First-principles data

compound & symmetry & case & functional & mean atomic volume [Å3/atom] & expt. \\
\hline
Hf2ZrSnO8 & I-42m & - & DFT-PBE & 11.6 & - \\
ordered Sc0.5In0.25Al0.25N & Cmmm & - & PET-OMat-S (machine-learned potential) & 11.2 & - \\
DyPtBi & F-43m & +0.5% biaxial strain in the (001) plane & PET-OMat-S (machine-learned potential) & 25.7 & - \\
KCrH3 & Pm-3m & - & DFT (LDA) & 10.6 & - \\
MnFe2 & C2/m & +1.5% isotropic strain within the (001) plane & PET-OMat-S (machine-learned potential) & 11.3 & - \\
C & Ia-3 & -1.2% isotropic strain within the (110) plane & Tersoff (force field) & 5.3 & unstrained C (Fd-3m): volume = 5.67 Å³/atom (323 K, diffraction) \\
ordered Zr0.25Ti0.75O2 & C222 & -2.4% isotropic strain within the (100) plane & rigid-ion Morse (force field) & 11.8 & - \\
Ba3SSe2 & P-6m2 & - & PBE+D3 & 34.7 & - \\
KMgSb & P4/nmm & - & PET-OMat-S (machine-learned potential) & 32.6 & volume = 31.65 Å³/atom (diffraction) \\
KMn4Sn2 & I4/mcm & - & DFT-PBE & 20.0 & - \\
Ca3PbF8 & Pm-3m & - & SevenNet-0 (machine-learned potential) & 14.9 & - \\
β-GaSe & - & - & r2SCAN+D3(BJ) & 24.5 & volume = 24.13 Å³/atom (diffraction) \\